First-principles data

formula, symmetry, system, theory, remark, result, experiment
titanium orthosilicate, F4̄3m, -, DFT-LDA, -, GH 25.68 GPa; E_VRH 71.97 GPa; elastic tensor component C11 144.6 GPa; elastic tensor component C12 110.4 GPa; elastic tensor component C44 33.77 GPa, -
HgIn₄SeTe₂, P2/m, -, PET-MAD-S 1.6 (machine-learned potential), -, lowest zone-center optical phonon frequency (negative if imaginary) 34.04 cm-1, -
Zn₆Pt₄ScY, Immm, -, MACE-MPA-0 (machine-learned potential), -, GH 48.91 GPa; E_VRH 129.1 GPa; highest zone-center phonon frequency of the computed cell 233.7 cm-1; energy relative to the composition-weighted average of ScPt₂Zn₃ and YPt₂Zn₃ in their P6/mmm forms 3.697 meV/atom; Poisson's ratio (Voigt–Reuss–Hill average) 0.320; polycrystalline longitudinal sound velocity 4.159 km s⁻¹, -
Mn3ZnS2Te2, Pm, -, HSE, -, calculated bandgap energy 2.16 eV, -
PbIn₂HgBr₄, C2/m, -, BEEF-vdW, -, volume per atom 38.8 Å³ per atom, -
Cd2MgSeTe2, C2, -, HSE, -, calculated bandgap energy 1.12 eV, -
Al₃InAs₄, Pmm2, -, DFT-LDA, -, calculated smallest direct gap 1.278 eV, -
B20 RuGe, -, -, GW (G₀W₀@HSE06), doubtful, calculated smallest direct gap 0.634 eV, "band gap 0.15 eV (B20 cubic, ceramic, electrical resistivity)"
PdRh₃Y₄, P4/mmm, -, r²SCAN, -, formation enthalpy -0.90 eV per atom, -
In₂RhIr, Fm3̄m, -, PET-MAD-S 1.6 (machine-learned potential), -, formation enthalpy -0.33 eV per atom, -
Ga₂ZnAu₂, P3̄m1, -, DFT-LDA, -, calculated bandgap energy 0.00 eV, -
Hf2MoIn, P4/mmm, at 4 GPa, HSE, -, lowest zone-center optical phonon frequency (negative if imaginary) 91.14 cm-1, -
Cu₂MgPd₃, P3̄m1, in the Pd₃AgCu₂ lattice, r²SCAN, -, DOS within ~0.2 eV of EF 0.399 states/eV per atom; isotropically averaged Drude plasma energy 6.551 eV; Drude ħω_p (ab-plane component) 6.799 eV; Drude plasma energy ħω_p along the c axis 6.023 eV; ⟨ρλ⟩ (orientational average) 9.297 10⁻¹⁶ Ω m²; basal-plane resistivity scaling figure of merit (ρ0λ) 8.136 10⁻¹⁶ Ω m², -
Cd₂BaK₂O₄, C2/m, -, HSE, -, formation enthalpy -1.44 eV per atom, -
Sc3Pb, Pm-3m, -, r²SCAN, -, mass density 6.014 g/cm3; average nearest-neighbor distance 3.220 Å; a-axis length 4.554 Å; mean distance d_avg of the 12 nearest atoms from the Sc site 3.220 Å, -
MgPt3Ag2, P-3m1, -, r²SCAN, -, mass density 14.30 g/cm3; average nearest-neighbor distance 2.729 Å; a-axis length 4.485 Å; lattice constant c 5.501 Å; d_avg (Pt site to first-shell neighbours) 2.885 Å, -